| Formula | Space group | Case | Theory | Remark | Calculated bandgap energy [eV] | experiment |
|---|---|---|---|---|---|---|
| Cd$_{2}$AuK | R3m, no. 160 | - | vdW-DF3-opt2 | - | 0.0 | - |
| Al$_{2}$LaSi$_{2}$ | P$\bar{3}$m1, no. 164 | - | r2SCAN | - | 0.0 | - |
| CuYBaS$_{3}$ | Cmcm, no. 63 | - | an optimally tuned hybrid with spin-orbit coupling | - | 2.6 | - |
| BaNaSbSe$_{3}$ | P2$_{1}$/c, no. 14 | - | HSE06 | - | 2.3 | - |
| Na2Te4O9 | P-1 | - | DD-r2SCANH with spin-orbit coupling | - | 5.2 | - |
| SnCuY$_{3}$Se$_{7}$ | P6$_{3}$, no. 173 | - | HSE06 | - | 2.0 | - |
| BaSe$_{2}$S | P2$_{1}$, no. 4 | - | HSE06 | - | 2.1 | - |
| V$_{2}$FeO$_{6}$ | C2/m, no. 12 | - | HSE06 | - | 2.1 | - |
| ZnBeTe2 | P-4m2 | - | r2SCAN | - | 2.1 | - |
| GdK$_{3}$I$_{6}$ | P2$_{1}$/c, no. 14 | - | HSE06 | - | 4.2 | - |
| Bi$_{3}$AsS$_{3}$ | P2$_{1}$/m, no. 11 | - | r2SCAN+D4 | without spin-orbit coupling | 0.6 | - |
| Sc$_{2}$SiS | Cmcm, no. 63 | - | r2SCAN | - | 0.0 | - |
| cubic ZrBaO$_{3}$ | - | - | HSEsol | - | 4.7 | band gap = 5.3 eV (cubic perovskite) |
| MgGa2SnAs4 | I-42m | - | HSE06 | - | 1.2 | - |
| Ta4W3 | I4/mmm | - | r2SCAN | - | 0.0 | - |
| GaCo$_{3}$Ge$_{2}$ | P6/mmm, no. 191 | - | r2SCAN | - | 0.0 | - |
| La2O3 | P1 | no spin | r2SCAN | - | 3.0 | La2O3 (hexagonal, P-3m1): band gap = 5.8 eV |
| Ca6TiO8 | Fm-3m | - | DD-r2SCANH | - | 6.6 | - |
| ordered Ge$_{0.125}$Si$_{0.875}$ | P$\bar{4}$3m, no. 215 | - | DD-RSH-CAM with spin-orbit coupling | - | 0.9 | - |
| hexagonal BaPtO3 | No. 186 | - | r2SCAN | - | 2.4 | - |
| Bi$_{2}$ZnBa | I4/mmm, no. 139 | - | r2SCAN+rVV10 | - | 0.0 | band gap = 0 eV (a metal, no gap) |
| luzonite-type Ga$_{0.75}$Al$_{0.25}$As | - | - | G0W0 with spin-orbit coupling | - | 1.7 | Ga0.75Al0.25As (alloy, F-43m): band gap = 1.81 eV (film, 300 K, direct, reflectivity) |
| AsTeSe2 | P1 | - | r2SCAN | - | 1.2 | - |
| HfV2O6 | Pbcn | - | r2SCANh | - | 1.5 | - |
| UTh$_{3}$N$_{6}$ | R$\bar{3}$, no. 148 | - | r2SCAN | - | 1.6 | - |
| AlZnSbSe | R3m, no. 160 | - | HSE06+D3 | - | 1.0 | - |
| AuSeO$_{3}$ | P$\bar{1}$, no. 2 | - | HSE06 | - | 2.3 | - |
| ordered CdTe$_{0.5}$Se$_{0.5}$ | P$\bar{4}$m2, no. 115 | start: r²SCAN | GW (G₀W₀@r2SCAN) | - | 1.6 | - |
| AlReGe | I4mm, no. 107 | - | G0W0 with spin-orbit coupling | - | 0.2 | - |
| thortveitite-type In$_{2}$Si$_{2}$O$_{7}$ | - | - | HSE06 | - | 4.8 | - |
| CsPbI3 | Pnma | - | DD-RSH-CAM with spin-orbit coupling | - | 3.2 | - |
| CdCu$_{2}$SiSeS$_{3}$ | Cm, no. 8 | - | HSE06 | - | 2.1 | - |